Compound, Symmetry, System, observed, Theory, Result
Li2Fe3VO8, Amm2, -, -, HSE06, ΔH_f -2.0 eV/atom
W3CoB3, Cmcm, -, volume = 10.24 Å³/atom (diffraction), r2SCAN, volume per atom 10 A^3/atom
As2TeSe2, Cm, -, -, r²SCAN+rVV10, net spin moment 0.0 μB per atom
Tl4BaSI4, I4/mmm, -, -, r2SCAN, net spin moment 0.0 μB per atom
ErCu4Cd, F-43m, -, -, PBE, volumetric mass density 9.51 g/cm³; decomposition energy ΔE_d (compound minus competing phases) -61 meV atom⁻¹; density of states at the Fermi level 0.47 per eV per atom
TlPaWO6, Ima2, temperature: 1200, -, "PET-MAD corrected by r²SCAN, by classical dynamics at 300 K", α_L(300 K) from MD with a DFT-corrected MLIP -0.5 ppm/°C
KMgCl3, Pm-3m, -, KMgCl3 (phase not stated): density = 2.2 g/cm³, r²SCAN0, "calculated smallest direct band-gap energy E_g,dir 7.66 eV; volumetric mass density 2.32 g/cm³; decomposition energy ΔE_d (compound minus competing phases) 21 meV atom⁻¹"
GdSc2Be3Si3, P-6m2, -, -, r2SCAN, net spin moment 0.0 μB per atom
SrBeCm2O5, C2, -, -, HSE06, calculated E_g 4.8 eV
Cs2BeMn2Te4, P4_2/mcm, -, -, r²SCAN+rVV10, calculated E_g 2.0 eV
defect chalcopyrite ZnGa2Se4, I-4, -, "band gap = 2.2 eV (defect chalcopyrite, 298 K, approximate)", an optimally tuned hybrid with spin-orbit coupling, calculated E_g 2.9 eV
Eu2CuGaSn2, P3m1, -, -, r²SCAN+rVV10, volume per atom 24 A^3/atom